First-principles data

BaMgTe<sub>2</sub> (R3m) / DD-RSH-CAM / theoretical minimum direct band gap: 2.519 eV
calcium metaniobate (CaNb<sub>2</sub>O<sub>6</sub>) (C2/m) / HSEsol / theoretical minimum direct band gap: 5.322 eV / harmonic average of the effective mass of holes over crystal directions: 1.358 mₑ / polycrystalline shear modulus in the Voigt-Reuss-Hill approximation: 54.69 GPa / Hill-averaged Young's modulus: 140.4 GPa / Poisson's ratio (Hill): 0.283 / v<sub>L</sub> (polycrystal): 6.394 km s⁻¹
CsK₂RbAu₂P₂ (Pm), (001) plane strained biaxially by +2%, remaining dimensions unchanged / DD-RSH-CAM / theoretical minimum direct band gap: 1.909 eV
Ca2SnF8 (C2/m), +0.75% shear strain between [010] and [001] / vdW-DF / theoretical minimum direct band gap: 3.727 eV
SSeW (P-6m2), +1.2% shear strain between [1-100] and [0001] / HSE06+D3 / theoretical minimum direct band gap: 1.345 eV / strain energy: 0.135 meV atom⁻¹ / shearing stress (τ): 0.156 GPa [experimental value: SSeW (alloy, P63/mmc): optical gap = 1.77 eV (1 layer, micro-photoluminescence peak)]
sodium alanate (NaAlH<sub>4</sub>) (Cmcm), on the lattice of NaGaH4 / HSE06 hybrid DFT / theoretical minimum direct band gap: 6.195 eV
rock-salt zinc oxide (Fm-3m), +0.75% uniaxial strain along [001] / QSGW / theoretical minimum direct band gap: 4.795 eV [experimental value: unstrained ZnO (adamantine, P63mc): band gap = 3.3 eV (300 K)]
CASN (CaAlSiN<sub>3</sub>) (P2<sub>1</sub>) / GW (G0W0 from HSE06) / theoretical minimum direct band gap: 5.728 eV [experimental value: CaAlSiN3 (orthorhombic, Cmc21): band gap = 4.91 eV]
wolframite-type indium vanadate / HSE06 hybrid DFT / theoretical minimum direct band gap: 3.046 eV
ordered Hf<sub>0.5</sub>Zr<sub>0.5</sub>O<sub>2</sub> (Cmmm), at 9 GPa / WC / theoretical minimum direct band gap: 3.725 eV
zinc-blende magnesium selenide (F-43m), +2.4% biaxial strain in the (001) plane, other dimensions held / HSE06 hybrid DFT / theoretical minimum direct band gap: 3.380 eV [experimental value: unstrained MgSe (zincblende, F-43m): band gap = 4.0 eV]
ordered Ba<sub>0.5</sub>Ca<sub>0.5</sub>I<sub>0.25</sub>Br<sub>1.75</sub> (Cm), on the lattice of Sr2Ca2IBr7 / DD-r²SCANH / theoretical minimum direct band gap: 6.271 eV
ordered Ba<sub>0.5</sub>Sr<sub>0.5</sub>CaOSe (P3m1), on the lattice of BaSrCa2O2S2 / HSE06 hybrid DFT / theoretical minimum direct band gap: 3.826 eV
9R perovskite barium metasilicate, -1.5% uniaxial strain along [1-100] / HSE06 hybrid DFT / theoretical minimum direct band gap: 5.710 eV
CuK<sub>5</sub>O<sub>4</sub> (C2/m) / HSE06 hybrid DFT / theoretical minimum direct band gap: 2.569 eV
Bi<sub>3</sub>Fe<sub>2</sub>Pt<sub>2</sub>SbZr<sub>4</sub> (C2) / r²SCAN-L / theoretical minimum direct band gap: 1.168 eV
Ge<sub>2</sub>MgPb<sub>2</sub>S<sub>5</sub> (R3m) / optB86b-vdW / theoretical minimum direct band gap: 0.458 eV
ordered Ge<sub>0.75</sub>Si<sub>0.25</sub> (R3m) / HSE06 hybrid DFT / theoretical minimum direct band gap: 1.042 eV
Ga2AlNAs2 (I-4m2), at 2.5 GPa / HSE12s / theoretical minimum direct band gap: 0.821 eV
In<sub>2</sub>N<sub>4</sub>ScY (P2/m), +2.4% biaxial strain in the (001) plane / HSE06 hybrid DFT / theoretical minimum direct band gap: 2.750 eV
MgN<sub>2</sub>Zn<sub>2</sub> (P-3m1) / sX-LDA / theoretical minimum direct band gap: 1.236 eV
CuNa<sub>4</sub>O<sub>2</sub>RbSe (P4/mmm) / DFT-LDA / theoretical minimum direct band gap: 1.561 eV
FeGa<sub>12</sub>Ru<sub>3</sub> (Amm2), +1.2% biaxial strain in the (001) plane / AM05 / theoretical minimum direct band gap: 0.551 eV
delafossite copper aluminum oxide (R-3m), +2% biaxial strain in the (10-10) plane / HISS / theoretical minimum direct band gap: 4.671 eV
ordered SnS<sub>0.2</sub>Se<sub>0.6</sub>Te<sub>0.2</sub> (R3m), -0.75% uniaxial strain along [0001] / HISS (remark: doubtful: the cells may differ in a second way, such as a distortion that only some of them made, so their differences needn't come from the stated change) / theoretical minimum direct band gap: 0.417 eV
Te<sub>5</sub>Tl<sub>2</sub> (I4/m) / HSE06 hybrid DFT / theoretical minimum direct band gap: 0.749 eV
GeO<sub>4</sub>Ti (P-42<sub>1</sub>m) / HISS / theoretical minimum direct band gap: 4.174 eV
ordered In<sub>0.25</sub>Ga<sub>0.75</sub>N (P-4m2) / DFT (PBEsol) / theoretical minimum direct band gap: 0.858 eV [experimental value: In0.25Ga0.75N (alloy, wurtzite, P63mc): band gap = 2.71 eV (film, spectroscopic ellipsometry)]
γ′-gallium selenide (R-3m) / r²SCAN0 / theoretical minimum direct band gap: 2.631 eV [experimental value: GaSe (mixed γ-ε): smallest direct gap = 2.13 eV (single crystal, 1.5 K, at zone centre, mixed γ-ε stacking, exciton series fit)]
F<sub>2</sub>O<sub>2</sub>Pb<sub>2</sub>Sr (C2/m) / CAM-B3LYP / theoretical minimum direct band gap: 6.238 eV
ordered In<sub>0.25</sub>Ga<sub>0.25</sub>Al<sub>0.5</sub>Sb (Amm2) / HSE06 hybrid DFT / theoretical minimum direct band gap: 0.831 eV
Mg5HgS2Se2Te2 (P1) / r²SCANh / theoretical minimum direct band gap: 2.407 eV